When a (110)-oriented surface of TiSe (titanium selenide) (space group Pnma) (film thickness 9.0 Å) is calculated with rev-vdW-DF2, the electronic DOS in a window of about ±0.2 eV centered on the Fermi energy is 0.998 states/eV per atom.
When a (10-10)-oriented surface of Ca-Au-Ag-In compound Ca3Au2AgIn3 (space group P-62m) (film thickness 6.8 Å) is calculated with HSE06, the calculated E_g is 0.00 eV.
When the Co-Pt compound CoPt3 (space group R-3m) is calculated with HSE12s, the net spin moment is 0.78 μ_B/atom. In the lab, Co0.25Pt0.75 (Pm-3m) shows a saturation moment per atom of 0.7 μB.
When neutral H in an interstitial position (H(i)) in ordered In2.5Ga0.5S4 (space group I-4) (28-atom cell, μ_i = μ_i(pure element)) is calculated with PBEsol, the formation energy is 0.42 eV.
We ran r²SCAN on CaAlSi (calcium aluminum silicide) (space group I41md) and found that its lowest optical phonon frequency at Γ (imaginary shown as negative) is 134.7 cm⁻¹.
We ran HSE06 on a slab model of the (110) surface of Sc-Pd-Cu compound Sc2PdCu2 (≈12-Å-thick layer with the outermost Cu substituted by Au, indices in the ordered crystal's lattice basis) and found that its electronic DOS in a window of about ±0.2 eV centered on the Fermi energy is 0.433 states/eV per atom.
When a Cr-for-Nb substitution (Cr(Nb)) in Nb-Au compound NbAu2 (space group P6/mmm) (1 of 9 replaced) is calculated with PBEsol (remark: doubtful), the substitutional energy is 1.58 eV.
When CuMnVO4 (copper manganese vanadium oxide) (space group Cmcm) is calculated with PBE0 (remark: not the ground state), the calculated widest gap in the density of states around E_F is 2.914 eV, the calculated electronic gap between occupied and empty levels is 2.914 eV and the maximum site-projected spin moment is 4.530 μ_B.